{"compound": "CuMg₄Si", "space_group": "I422", "method": "PET-OMat-S (machine-learned potential)", "remark": "without LO-TO splitting", "highest optical phonon frequency at Γ [cm-1]": 287}
{"compound": "2H-WS2", "space_group": "P63/mmc", "system": "-4.5% uniaxial strain along [1-100]", "measured": "unstrained WS2 (P63/mmc): volume 17.68 Å³/atom (diffraction)", "method": "GFN1-xTB (tight binding)", "remark": "doubtful: it relaxed to a cell whose proportions differ from the given one's by over 8%", "V/N [Å^3/atom]": 16.6}
{"compound": "2H-ScCuO2", "space_group": "P63/mmc", "measured": "volume 12.79 Å³/atom (250 K, diffraction)", "method": "SevenNet-0 (machine-learned potential)", "V/N [Å^3/atom]": 13.0}
{"compound": "AlAs₃Ga₄Sb₂", "space_group": "R3m", "method": "r²SCAN", "lowest optical-branch frequency at the BZ center (negative for an imaginary mode) [cm-1]": 40.35, "direction-averaged lattice contribution to the thermal conductivity at room temperature [W/m·K]": 22.16, "κ_L perpendicular to c at room temperature [W/m·K]": 25.02, "c-axis lattice thermal conductivity at room temperature [W/m·K]": 16.43, "isotopically pure lattice thermal conductivity κ_pure at room temperature, averaged over x, y and z [W/m·K]": 22.64}
{"compound": "K₂SeSnTe", "space_group": "P2₁/m", "method": "GGA-PBEsol", "harmonic mean of the directional hole effective masses [m_e]": 0.383, "Hill-averaged shear modulus G_H [GPa]": 7.04, "isotropic Young's modulus in the Voigt–Reuss–Hill (VRH) scheme [GPa]": 18.29, "VRH Poisson's ratio": 0.298, "longitudinal sound velocity v_l (polycrystalline) [km s⁻¹]": 2.643, "polycrystalline shear wave velocity [km s⁻¹]": 1.417}
{"compound": "CsYCdBr6", "space_group": "P312", "method": "vdW-DF3-opt2", "remark": "doubtful: it relaxed to a cell whose proportions differ from the given one's by over 8%", "V/N [Å^3/atom]": 38.7}
{"compound": "HfPd₅Zn", "space_group": "P4/mmm", "method": "r²SCAN", "electronic DOS in a window of about ±0.2 eV centered on the Fermi energy [states/eV per atom]": 0.410}
{"compound": "Rh₂TiY", "space_group": "P4/mmm", "method": "PET-OMat-S (machine-learned potential)", "lowest optical-branch frequency at the BZ center (negative for an imaginary mode) [cm-1]": 94.08}
{"compound": "GaLa₂Ni", "space_group": "P4/mmm", "method": "HSE", "θ_D from elastic constants [K]": 185.0}
{"compound": "La2Ag2O5", "space_group": "C2/m", "method": "r²SCAN+D4", "formation energy per atom [eV per atom]": -2.16}
{"compound": "ORb₂S₂Zn₂", "space_group": "C2/m", "method": "MACE-MPA-0 (machine-learned potential)", "V/N [Å^3/atom]": 23.0}
{"compound": "GeH2", "space_group": "P43212", "method": "rVV10", "lowest optical-branch frequency at the BZ center (negative for an imaginary mode) [cm-1]": 39.52}
{"compound": "Ag2In2Se3S", "space_group": "Pm", "method": "PET-OMat-S (machine-learned potential)", "B_0 [GPa]": 39}
{"compound": "SrCu2O2", "space_group": "I41/amd", "system": "+1% biaxial strain in the (001) plane", "method": "rigid-ion Morse (force field)", "remark": "doubtful: it relaxed to a cell whose proportions differ from the given one's by over 8%", "strain energy [meV/atom]": 0.778, "mean in-plane normal stress in the tension-positive convention [GPa]": 0.891}
{"compound": "Cd₂Hg₂S₃Se", "space_group": "C2", "method": "HISS", "calculated band gap [eV]": 1.49}
{"compound": "Bi₂S₃SbSc₆", "space_group": "C2/m", "method": "PET-MAD-S 1.6 (machine-learned potential)", "V/N [Å^3/atom]": 21.5}